DFT results

DFT-PBEsol gives AlB2-type zirconium diboride a density of states within about 0.4 eV of the Fermi level of 0.100 states/eV per atom, a shear modulus (Hill average) of 243.0 GPa, a Young's modulus (Hill average) of 551.1 GPa, an elastic constant C11 of 586.9 GPa, an elastic constant C12 of 57.02 GPa and an elastic constant C13 of 129.2 GPa. As measured, it has a shear modulus of 231.7 GPa (single crystal, 300 K, rectangular parallelepiped resonance), a Young's modulus of 524 GPa (ceramic, 298 K, 99.4% dense, 0.5 wt% C sintering aid), a C11 of 568 GPa (hexagonal), a C12 of 56.9 GPa (single crystal, 300 K) and a C13 of 121 GPa (hexagonal).
DFT-PBEsol predicts that cubic Mo₃Ta in Fm-3m has a density of states within about 0.4 eV of the Fermi level of 0.498 states/eV per atom, a shear modulus (Hill average) of 115.5 GPa, a Young's modulus (Hill average) of 302.6 GPa, a highest zone-centre vibration of the computed cell of 237.7 cm⁻¹, an energy of mixing from Mo and Ta in the Im-3m structure of -116.0 meV/atom and a Poisson's ratio (Hill average) of 0.310.
DFT-r2SCAN predicts that cubic PdRh₃ in Pm-3m has a density of states within about 0.4 eV of the Fermi level of 1.604 states/eV per atom.
DFT-PBE gives rock-salt TiC in Fm-3m a density of states within about 0.4 eV of the Fermi level of 0.163 states/eV per atom.
DFT-PBEsol predicts that aluminum (Al) has a density of states within about 0.4 eV of the Fermi level of 0.418 states/eV per atom and a highest zone-centre vibration of the computed cell of 324.7 cm⁻¹.
DFT-PBEsol gives D022 titanium trialuminide a density of states within about 0.4 eV of the Fermi level of 0.443 states/eV per atom, a shear modulus (Hill average) of 92.53 GPa, a Young's modulus (Hill average) of 217.5 GPa, an elastic constant C11 of 201.4 GPa, an elastic constant C12 of 91.10 GPa and an elastic constant C13 of 47.72 GPa. When it is measured, the shear modulus is 93 GPa (tI8, polycrystal, average of single-crystal constants), the Young's modulus is 215 GPa, the C11 is 217.7 GPa (tetragonal, single crystal), the C12 is 57.7 GPa (tetragonal, single crystal) and the C13 is 45.5 GPa (tetragonal, single crystal).
DFT-r2SCAN predicts that orthorhombic C₂Os in Immm (on the lattice of OsB2) has a density of states within about 0.4 eV of the Fermi level of 0.277 states/eV per atom, a Drude plasma energy (mean over directions) of 4.959 eV and a resistivity times mean free path, ρλ (mean over directions) of 12.13 10⁻¹⁶ Ω m².
DFT (LDA) predicts that rhombohedral B₆TaTi₂ in R-3m has a density of states within about 0.4 eV of the Fermi level of 0.214 states/eV per atom.